Formula & Space group & System & Method & Remark & Result & expt. \\
\hline
VInF3 & Pm-3m & - & PBEsol+U & - & volume 14.5 Å³ per atom & - \\
In1 P1 S4 & I$\bar{4}$ & - & DD-RSH-CAM & - & calculated smallest direct gap 4.153 eV & band gap = 3.44 eV \\
F5 Pd1 Rb2 & P4/mmm & - & r²SCAN & - & volume 19.3 Å³ per atom & - \\
Cd1 Mg7 O8 & P3m1 & - & PBEsol & - & volume 12.4 Å³ per atom & - \\
Al1 Ba2 O6 Ru1 & Fm$\bar{3}$m & [110], [001] shear strain component = +1.5% & r²SCAN & not the ground state; without LO-TO splitting & highest zone-center phonon frequency 724 cm⁻¹ & - \\
Ge1 O14 Si3 Y4 & Pm & - & HSE06 & - & calculated band gap 6.48 eV & - \\
Nb1 O7 Sc2 V1 & Cm & - & HLE17 & - & largest spin moment on one atom 1.847 μB & - \\
Mg1 S1 Se1 Zn1 & Pmm2 & - & PBEsol on HSE06 bands + spin-orbit coupling & doubtful & electron mobility at 300 K (mean over directions) 339.3 cm²/(V s); electron mobility at 300 K (in the strained plane, on average) 337.9 cm²/(V s); electron mobility at 300 K (normal to the strained plane) 342.0 cm²/(V s); hole mobility at 300 K (mean over directions) 32.06 cm²/(V s); hole mobility at 300 K (in the strained plane, on average) 36.98 cm²/(V s); hole mobility at 300 K (normal to the strained plane) 22.22 cm²/(V s) & - \\
η-Ti3N2 & R-3m & at 15 GPa & r²SCAN & - & density of states within about 0.2 eV of the Fermi level 0.380 states/eV per atom & - \\
Cu2Sb-type MnAlGe & P4/nmm & +1% uniaxial strain along [001] & WC & - & density of states within about 0.2 eV of the Fermi level 0.429 states/eV per atom; spin polarisation near the Fermi level 2.37 %; largest spin moment on one atom 2.108 μB & unstrained MnAlGe (Cu2Sb type, P4/nmm): ordered moment = 1.7 μB (for Mn, M(I) site) \\
Cu1 Ni1 Sc1 Zn1 & F$\bar{4}$3m & - & HSE06 & - & density of states within about 0.2 eV of the Fermi level 0.448 states/eV per atom; mean Fermi velocity 6.953 10⁵ m/s & - \\
Br6 Ca1 Rb1 Sb1 & P312 & - & HSE06 & - & formation energy -1.53 eV per atom & - \\
epsilon-Cu$_3$Sn & Pmmn & - & HSE06 & without LO-TO splitting & highest zone-center phonon frequency 206 cm⁻¹ & - \\
O2 Sr1 & Immm & -1% strain applied along the [100] axis & HSE06 & - & lattice constant a 4.166 Å; lattice constant b 4.476 Å; lattice constant c 4.915 Å; density 4.334 g/cm³; mean distance to the nearest neighbour 1.841 Å; shortest distance from O to its first shell of neighbours 1.479 Å & unstrained O2 Sr1 (tetragonal, I4/mmm): density = 4.71 g/cm³ (X-ray density) \\
Hf1 Mg1 O6 Y2 & R$\bar{3}$ & with the lattice vectors of MgLa$_2$HfO$_6$ & HSE06 & - & calculated smallest direct gap 5.812 eV & - \\
Br2 Ge1 I1 & C2/m & under 6 GPa & r2SCAN+rVV10 & - & calculated smallest direct gap 2.195 eV & - \\